Computed values

crystal; space group; case; method; remark; calculated smallest direct gap [eV]; expt.
SnGeO4; Cmmm; +3% uniaxial strain along [001], other dimensions held; WC; -; 0.523; -
rock-salt ZnO; Fm-3m; -0.8% biaxial strain in the (001) plane; HSE06@PBE; -; 3.808; unstrained ZnO (P63mc): band gap = 3.2 eV (300 K)
ZnGeCl6; -; sheet, on the lattice of ZnGeBr6; PBEsol; -; 2.354; -
GeSiO4; No. 65; +2% axial strain in the [100] direction; r2SCAN; -; 3.337; -
wurtzite MgO; No. 186; [11-20], [1-100] shear strain component = +1.5%; GW (G0W0@PBEsol); -; 5.693; unstrained MgO (Fm-3m): band gap = 7.8 eV
Cu2InAlS4; I-4; -; r2SCAN; -; 1.216; -
3C-SiC; No. 216; -; PBE0@PBE; -; 6.384; smallest direct gap = 6.0 eV (cubic, 300 K)
α-Al2O3; -; -; HSE06@PBE; -; 7.626; band gap = 8.8 eV
AlBN2; P3m1; -0.8% biaxial strain in the (0001) plane; SCAN; -; 5.778; -
zinc blende SiGe; -; -; PBEsol0; -; 2.970; -
MgS; P63mc; at 6 GPa; HSE06@PBE; -; 4.962; -
CdZn2O3; No. 8; [100], [010] shear strain component = +0.75%; PBE0@PBE; -; 2.523; -
h-BN; -; -3% axial strain in the [11-20] direction; r2SCAN; -; 4.247; BN (hexagonal (h-BN), P63/mmc): smallest direct gap = 6.45 eV (film, doped, 300 K, photocurrent excitation spectroscopy)
c-BP; -; -; PBE0; -; 5.110; BP (F-43m): smallest direct gap = 4.25 eV (film, photo- and electroreflectance)
Mo2S3Se; No. 156; uniaxial [11-20] strain of +3.6%, laterally clamped; GFN1-xTB (tight binding); doubtful: it relaxed to a cell whose proportions differ from the given one's by over 8%; 0.762; -
BaCaHf2O6; No. 25; -; PBEsol; -; 3.733; -
w-AlN; -; +2% axial strain in the [11-20] direction; LDA; -; 4.450; unstrained AlN (2H, P63mc): band gap = 6.2 eV (300 K)
CdSnSiGeO7; No. 1; +2% (001) biaxial strain; PBE0@PBE; -; 4.544; -
Cd2SeTe; No. 156; -1.5% (0001) biaxial strain; HSE06; -; 0.998; -
W3MoS8; No. 187; -2.25% (0001) biaxial strain, out-of-plane dimension fixed; GFN1-xTB (tight binding); -; 1.419; Mo0.25W0.75S2 (alloy, P63/mmc): optical gap = 1.9 eV (1 layer, reflectance contrast at room temperature)
InB2P3; R3; -1% biaxial strain in the (11-20) plane; HSE06@PBE; -; 1.443; -
ZnGaAlO4; No. 74; -; HSE06@PBE; -; 5.070; -
orthorhombic CsSnBr3; -; -; HSE06@PBE; -; 3.398; -
columbite TiO2; -; uniaxial [001] strain of -1.5%, laterally clamped; r2SCAN0; -; 5.414; unstrained TiO2 (anatase, I41/amd): smallest direct gap = 3.5 eV
Al3As2Sb; No. 44; [100], [001] shear strain component = +1.12%; B3LYP; -; 2.553; -
HfTi3O8; C222; +2.25% uniaxial strain along [100], other dimensions held; SCAN; -; 2.582; -
CsRbCd2F6; No. 225; -; WC; -; 3.058; -
NbSeI2; -; 2D sheet; HSE06; -; 1.420; -
Pb3ZrTi2O9; No. 99; -; B3LYP; -; 4.436; -
Sn4SSeTe2; No. 6; -; HSE06@PBE; -; 0.558; -
WMo3S8; P-6m2; +1% biaxial strain in the (0001) plane; r2SCAN+rVV10; -; 1.579; -
CdZn3S3Se; No. 156; +1.5% (0001) biaxial strain; PBE0@PBE; -; 3.204; -